Simulation summary

BaSrSn (F-43m)
functional: PET-OMat-S (machine-learned potential)
bulk modulus K: 22 GPa

trigonal GaIn$_{2}$Te$_{3}$ (P$\bar{3}$m1)
functional: PET-MAD-S 1.6 (machine-learned potential)
ΔH$_{f}$: -0.35 eV per atom

orthorhombic SnSc (Cmcm)
functional: PET-OMAD-S (machine-learned potential)
average volume per atom: 22.9 Å³ per atom

orthorhombic ordered CsNa$_{0.5}$Li$_{0.5}$ZnSe$_{2}$ (C222)
functional: optB88-vdW
reciprocal of the direction-averaged inverse hole effective mass: 0.596 mₑ

cubic ordered AlSb$_{0.25}$As$_{0.75}$ (P$\bar{4}$3m)
functional: r²SCAN
average lattice thermal conductivity at 300 K: 54.44 W m-1 K-1
orientation-averaged phonon thermal conductivity at 300 K for isotopically pure material: 55.44 W m-1 K-1

trigonal Hf$_{6}$CNO (P312)
functional: r²SCAN
ΔH$_{f}$: -1.31 eV per atom

tetragonal AlB$_{2}$N$_{2}$P (I$\bar{4}$m2)
functional: PET-OMAD-S (machine-learned potential)
second-order elastic constant C$_{44}$: 187.1 GPa
ν (Hill average): 0.188
hardness (Vickers, empirical estimate): 24.43 GPa
v$_{L}$ (polycrystal): 11.50 km s⁻¹
v$_{t}$ (polycrystal): 7.126 km s⁻¹
θ$_{D}$ from the mean sound velocity: 1111 K

CuCl3 (C2/m), -2.4% uniaxial strain along [001]
functional: MACE-MPA-0+D3(BJ) (machine-learned potential)
highest zone-center phonon frequency of the computed cell: 266.6 cm^-1
elastic strain energy: 0.441 meV atom⁻¹
axial stress under uniaxial loading (tensile positive): -0.288 GPa

tetragonal ZnLiNO$_{4}$ (I$\bar{4}$)
functional: MS-PBEl
computed direct gap E$_{g}$,dir: 5.361 eV

rhombohedral V$_{3}$ZrTi$_{4}$C$_{4}$ (R3m)
functional: r2SCAN+SOC
density of states N(E) averaged over approximately E$_{F}$ ± 0.4 eV: 0.740 states/eV per atom

rhombohedral Al$_{3}$NiTi$_{2}$ (R$\bar{3}$m)
functional: PBEsol
second-order elastic constant C$_{33}$: 270.9 GPa
second-order elastic constant C$_{44}$: 92.25 GPa
ν (Hill average): 0.216
v$_{L}$ (polycrystal): 7.697 km s⁻¹
v$_{t}$ (polycrystal): 4.634 km s⁻¹
θ$_{D}$ from the mean sound velocity: 624.9 K

orthorhombic CuCs$_{2}$Fr$_{2}$Br$_{3}$ (Cmmm)
functional: vdW-DF2
ΔH$_{f}$: -1.53 eV per atom

rhombohedral antimony (R$\bar{3}$m), strained +3.38% in shear between [1$\bar{1}$00] and [0001]
functional: PBEsol
lowest Γ-point phonon frequency excluding acoustic modes (imaginary reported as negative): 86.51 cm^-1

trigonal barium digermanide (P$\bar{3}$m1)
functional: MACE-MPA-0 (machine-learned potential)
average volume per atom: 28.7 Å³ per atom
experiment: BaGe2 (I41/amd): volume = 27.76 Å³/atom (diffraction)

wurtzite zinc oxide (P6$_{3}$mc)
functional: LDA
remark: without LO-TO splitting
highest-frequency Γ mode without LO–TO splitting: 552 cm^-1
experiment: highest zone-centre phonon = 551.7 cm⁻¹ (single crystal, 10 K, inelastic neutron scattering)

orthorhombic TiSi$_{2}$C$_{3}$ (Pmm2)
functional: PBEsol
bulk modulus K: 199 GPa